Computed values

According to r2SCAN meta-GGA, MgZnSiGeO6 (space group R3) (-1.5% biaxial strain in the (0001) plane) (remark: doubtful) has a hole mass (harmonic mean over directions) of 3.362 m_e.
According to WC, B2 RuAl (space group No. 221) has a density of states within about 0.2 eV of the Fermi level of 0.778 states/eV per atom and a mean Fermi velocity of 5.657 10⁵ m/s.
According to DFT-LDA, TlCuMnN2 (space group P-4m2) (remark: doubtful) has a formation energy of 0.22 eV/atom.
At the PBE+D3(BJ) level, tetragonal AgI (+3% isotropic strain within the (001) plane) shows a strain normal to the (001) plane of -4.799 %.
At the TPSS level, a sheet of BiSbSTe2 (+0.5% biaxial strain in its plane) (remark: doubtful: the k-points may have missed a band edge, or a crossing of bands) shows an ionization potential of 5.32 eV.
At the PET-MAD-S 1.6 (machine-learned potential) level, CuAlTe$_{2}$ (space group No. 160) shows an elastic constant C44 of 19.03 GPa, a Poisson's ratio (Hill average) of 0.310, a longitudinal speed of sound in a polycrystal of 3.917 km/s, a transverse speed of sound in a polycrystal of 2.057 km/s and an elastic Debye temperature of 226.8 K. Measurements on CuAlTe2 (chalcopyrite, I-42d) find a Debye temperature of 303 K.
At the DFT (PBEsol) level, Ni5Ga3 (space group Cmmm) (-2% uniaxial strain along [001]) shows a lattice constant a of 6.751 Å, a lattice constant b of 7.444 Å, a lattice constant c of 3.621 Å, a density of 9.172 g/cm³, a mean distance to the nearest neighbour of 2.428 Å and a shortest distance from Ni to its first shell of neighbours of 2.376 Å. Experimentally, Ni5Ga3 (Cmmm) has a = 6.72, b = 7.53, c = 3.77 Å (diffraction, on the paper's own axes).
According to HSE06@PBE, K$_{2}$BaGeO$_{4}$ (space group No. 82) has a calculated smallest direct gap of 4.624 eV.
At the DFT (PBE) level, Sb$_{2}$GaP$_{2}$As (space group No. 156) shows a density of 4.072 g/cm³, a mean distance to the nearest neighbour of 2.536 Å, a lattice constant a of 3.863 Å, a lattice constant c of 14.20 Å and a mean distance from the Sb site to its 4 nearest neighbours of 2.937 Å.
At the GLLB-SC level, a sheet of PbTiBr6 shows an electron effective mass of 4.12 m_e.
At the DFT (PBEsol) level, hcp Cu shows a density of 9.199 g/cm³, a mean distance to the nearest neighbour of 2.531 Å, a lattice constant a of 2.532 Å, a lattice constant c of 4.131 Å and a mean distance from the Cu site to its 12 nearest neighbours of 2.531 Å. As measured, Cu (fcc, Fm-3m) has a density of 8.93 g/cm³.
At the revTPSS level, In$_{2}$AlAs$_{3}$ (space group No. 119) shows a calculated smallest direct gap of 0.480 eV.
At the DFT (PBE) level, Cs$_{2}$MnSnTe$_{4}$ (space group No. 70) (+3.6% axial strain in the [010] direction) shows a longest distance from Cs to its first shell of neighbours of 4.246 Å and a mean transverse strain of -0.851 %.
At the DFT-LDA level, CoPtSi$_{2}$ (space group No. 99) shows a mean Fermi velocity of 3.613 10⁵ m/s.
According to DFT (PBE), ordered InGa$_{0.5}$Al$_{0.5}$O$_{3}$ (space group No. 146) (+2.4% axial strain in the [1$\bar{1}$00] direction) has an energy relative to the unstrained cell of 4.280 meV/atom and a uniaxial stress, positive in tension of 5.268 GPa.
At the SCAN level, InGaAsBi (space group Pmm2) (remark: doubtful) shows a density of states within about 0.2 eV of the Fermi level of 0.068 states/eV per atom.
At the PET-MAD-S 1.6 (machine-learned potential) level, BaSrZrSnO6 (space group F-43m) (-1% biaxial strain in the (001) plane) shows an energy relative to the unstrained cell of 3.284 meV/atom and a mean in-plane stress, positive in tension of -3.776 GPa.
According to PBE+D3(BJ), rutile MgF2 (space group P42/mnm) (remark: doubtful) has a mean distance to the nearest neighbour of 1.997 Å and a mean distance from the Mg site to its 2 nearest neighbours of 1.997 Å.
According to DFT (PBE), cubic CdS (space group No. 216) (-0.75% axial strain in the [111] direction) has an energy relative to the unstrained cell of 0.348 meV/atom and a uniaxial stress, positive in tension of -0.503 GPa.
At the PET-MAD-S 1.6 (machine-learned potential) level, RbLaAl$_{2}$Ge$_{2}$ (space group No. 25) (remark: without LO-TO splitting) shows a highest zone-center phonon of 376 cm-1.
According to DFT (PBE), BaTaO$_{3}$ (space group No. 221) has a Poisson's ratio (Hill average) of 0.279, a longitudinal speed of sound in a polycrystal of 5.923 km/s, a transverse speed of sound in a polycrystal of 3.280 km/s and an elastic Debye temperature of 451.2 K.
At the DFT (PBEsol) level, chalcopyrite AgGaSe2 (space group I-42d) shows a volume of 24.3 Å³/atom. Measurements on AgGaSe2 (I-42d) find a volume of 24.26 Å³/atom (diffraction).
According to LDA+SOC, Ca$_{4}$Bi$_{2}$PN (space group No. 38) (in the Sr$_{4}$Bi$_{2}$PN lattice) has a calculated band gap of 0.00 eV.
According to HSE06@PBE, HAlO$_{2}$ (space group No. 31) has a calculated smallest direct gap of 7.524 eV.
According to AM05, ordered W$_{0.6}$Mo$_{0.4}$ (space group No. 69) (remark: doubtful: it includes the strain energy of another functional's geometry) has a formation energy of 0.00 eV/atom.
According to SevenNet-l3i5 (machine-learned potential), tetragonal SrZrO3 (space group I4/mcm) has a formation energy of -3.23 eV/atom. When SrZrO3 (Pnma) is measured, the formation enthalpy is -1767.3 kJ/mol (298 K).
At the DFT (PBE) level, ordered Ta$_{0.6}$Nb$_{0.4}$C (space group No. 12) (+1.2% isotropic strain within the (001) plane) shows a volume of 11.4 Å³/atom.
At the DFT (PBE) level, HfGeO$_{4}$ (space group No. 115) shows a calculated smallest direct gap of 0.923 eV.
At the r2SCAN meta-GGA level, a nanosheet of BN shows an electron affinity of 0.80 eV.
At the rSCAN level, WSeTe (space group No. 6) shows a density of states within about 0.4 eV of the Fermi level of 0.238 states/eV per atom.
According to DFT (PBEsol), Bi$_{2}$CTe (space group No. 8) has a density of states within about 0.2 eV of the Fermi level of 0.163 states/eV per atom and a mean Fermi velocity of 4.434 10⁵ m/s.
According to DFT (PBE), nickeline (NiAs) (space group No. 194) (+2.25% [11$\bar{2}$0] uniaxial strain, lateral dimensions fixed) has a mean distance to the nearest neighbour of 2.470 Å, a shortest distance from As to its first shell of neighbours of 2.470 Å and a longest distance from As to its first shell of neighbours of 2.479 Å.